DFT results

Within HSE06+D3(BJ), HfTe (P4/nmm) (+3.6% biaxial strain in the (001) plane) (remark: doubtful: it relaxed to a cell whose proportions differ from the given one's by over 8%) is found to have a calculated VBM–CBM gap of 0.00 eV.

Ge2SbTe2Se (Pm) was studied in LAK, where its near-Fermi-level density of states (DOS, window half-width ≈ 0.4 eV) equals 0.208 states/eV per atom.

triclinic C<sub>8</sub>H<sub>20</sub>Cu<sub>2</sub>I<sub>2</sub>N<sub>4</sub>S<sub>4</sub> (#2) was studied in HSE06+D3(BJ), where its calculated VBM–CBM gap equals 3.19 eV.

HfZrTi2Nb4Ge4 (Amm2) (+1% uniaxial strain along [100]) was studied in r2SCAN, where its maximum distance from Ge to its first-shell neighbors equals 2.804 Å and its average lateral strain equals -0.167 %.

Within PBEsol, cubic RhCoMnHf (#216) is found to have a net spin moment of 1.22 μB per atom.

tetragonal Ga<sub>2</sub>PdCo<sub>2</sub>IrMn<sub>2</sub> (#115) ((001) in-plane biaxial strain of -1.2%) was studied in PET-OMat-S (machine-learned potential), where its volume equals 13.0 Å³/atom.

Within r2SCAN, tetragonal FeMn<sub>3</sub>Ti<sub>4</sub> (#139) (uniaxial strain ε = +0.8% along [001]) is found to have a length of lattice vector a of 4.176 Å, a cell parameter along the c axis of 23.83 Å, a density of 6.589 g/cm3, an average nearest-neighbor distance of 2.560 Å, a smallest first-neighbour distance of titanium of 2.558 Å and a maximum distance from Ti to its first-shell neighbors of 2.576 Å.

Within mBEEF, tetragonal PbGe<sub>9</sub> (#119) is found to have a near-Fermi-level density of states (DOS, window half-width ≈ 0.2 eV) of 0.039 states/eV per atom.

cubic uranium trisilicide (#221) was studied in r2SCAN, where its volume equals 16.1 Å³/atom. Experiment gives USi3 (Pm-3m) a volume of 16.36 Å³/atom (diffraction).

Within TM, monoclinic Nb<sub>2</sub>Se<sub>3</sub> (#11) ((100) in-plane biaxial strain of +3.6%) is found to have a calculated VBM–CBM gap of 0.00 eV. In the lab, unstrained Nb2Se3 (P21/m) shows a band gap of 0 eV (a metal, no gap).

Within r2SCAN, trigonal IrMo<sub>2</sub>O<sub>6</sub> (#164) (pressure: 2.5 GPa) (remark: not the ground state) is found to have a volume strain ε<sub>V</sub> of -0.828 %.

Within rVV10, C26H12Br4GaS14 (P21/m) (+0.8% biaxial strain in the (001) plane) is found to have a volume of 15.9 Å³/atom. In experiments on unstrained C26H12Br4GaS14 (P21/m), the volume is 16.26 Å³/atom (298 K, diffraction).

Within r2SCAN, tetragonal CdKRbO<sub>2</sub> (#107) ((001) in-plane biaxial strain of +1.5%) is found to have a m<sub>h</sub>* (harmonic average over directions) of 2.219 m_0, a median optical transition energy of 5.923 eV, a ΔE vs. the undeformed cell of 1.125 meV/atom and an average in-plane stress (tensile positive) of 0.627 GPa.

rhombohedral GaAg<sub>2</sub>PtSc<sub>4</sub> (#166) was studied in r2SCAN, where its near-Fermi-level density of states (DOS, window half-width ≈ 0.2 eV) equals 0.691 states/eV per atom, its G<sub>H</sub> equals 38.80 GPa, its VRH Young's modulus equals 103.3 GPa, its elastic constant C<sub>11</sub> equals 159.0 GPa, its elastic constant C<sub>12</sub> equals 79.52 GPa and its elastic constant C<sub>13</sub> equals 64.54 GPa.

Cd3Mg3S2Se4 (P3m1) was studied in r2SCAN, where its formation energy per atom equals -1.14 eV per atom.

Within WC, tetragonal BiAg<sub>3</sub>Se<sub>4</sub> (#121) is found to have a near-Fermi-level density of states (DOS, window half-width ≈ 0.2 eV) of 0.587 states/eV per atom.

An ultrathin sheet of titanium disulfide (in-plane ε<sub>xx</sub> = ε<sub>yy</sub> = +3%) was studied in LDA, where its lowest zone-centre optic mode frequency (negative when imaginary) equals 144.3 cm^-1.

hexagonal GaEuSi (#194) (with the lattice vectors of EuGaGe) was studied in PBEsol, where its near-Fermi-level density of states (DOS, window half-width ≈ 0.4 eV) equals 2.235 states/eV per atom, its degree of spin polarisation around E<sub>F</sub> equals 83.16 % and its max. atomic spin moment m<sub>s</sub> equals 6.511 μB.

orthorhombic InCa<sub>3</sub> (#63) was studied in MACE-MPA-0 (machine-learned potential) (remark: without LO-TO splitting), where its top zone-centre optical mode equals 157 cm^-1.

hexagonal ordered Zr<sub>1.5</sub>Ti<sub>1.5</sub>Ga (#187) was studied in PBEsol, where its formation energy per atom equals -0.30 eV per atom.

RuPdSi4 (R-3m) was studied in HSE03, where its near-Fermi-level density of states (DOS, window half-width ≈ 0.2 eV) equals 0.315 states/eV per atom.

monoclinic W<sub>2</sub>TaHfC<sub>4</sub> (#12) ((001) in-plane biaxial strain of -0.8%) was studied in PET-OMat-S (machine-learned potential), where its volume equals 11.0 Å³/atom.

monoclinic Mg<sub>2</sub>BaSi<sub>2</sub>O<sub>7</sub> (#15) (uniaxial strain ε = -2% along [100]) was studied in PET-OMAD-S (machine-learned potential), where its ΔE vs. the undeformed cell equals 1.249 meV/atom and its uniaxial stress (tension positive) equals -1.514 GPa.

Within PBEsol, TiNi5 (F-43m) is found to have a near-Fermi-level density of states (DOS, window half-width ≈ 0.2 eV) of 1.167 states/eV per atom.

Within vdW-DF3-opt1, monoclinic Ga<sub>4</sub>InHg<sub>2</sub> (#12) is found to have a near-Fermi-level density of states (DOS, window half-width ≈ 0.2 eV) of 0.408 states/eV per atom.

trigonal MoSrTeO<sub>6</sub> (#149) was studied in r2SCAN, where its volume equals 14.8 Å³/atom.

Within PBEsol, tetragonal Au<sub>3</sub>NiZr<sub>2</sub> (#99) is found to have a volume of 17.2 Å³/atom.

tetragonal HgLiTlTe<sub>2</sub> (#119) was studied in PBEsol (remark: doubtful), where its average electronic part of the relative permittivity equals 14.13 and its polarization-averaged long-wavelength refractive index equals 3.759.

Within PBEsol, monoclinic ZnCd<sub>4</sub>S<sub>3</sub>Te<sub>2</sub> (#8) is found to have a calculated smallest direct gap of 0.527 eV.

cubic AgNaKRbF<sub>6</sub> (#216) was studied in r2SCAN, where its volume equals 15.6 Å³/atom.

Within DD-r²SCANH, AlAu3O6 (C2/m) (+0.5% uniaxial strain along [010]) is found to have a calculated VBM–CBM gap of 2.30 eV.

rhombohedral PbSrSSe (#160) was studied in HSE06, where its electron band mass equals 0.25 m_0.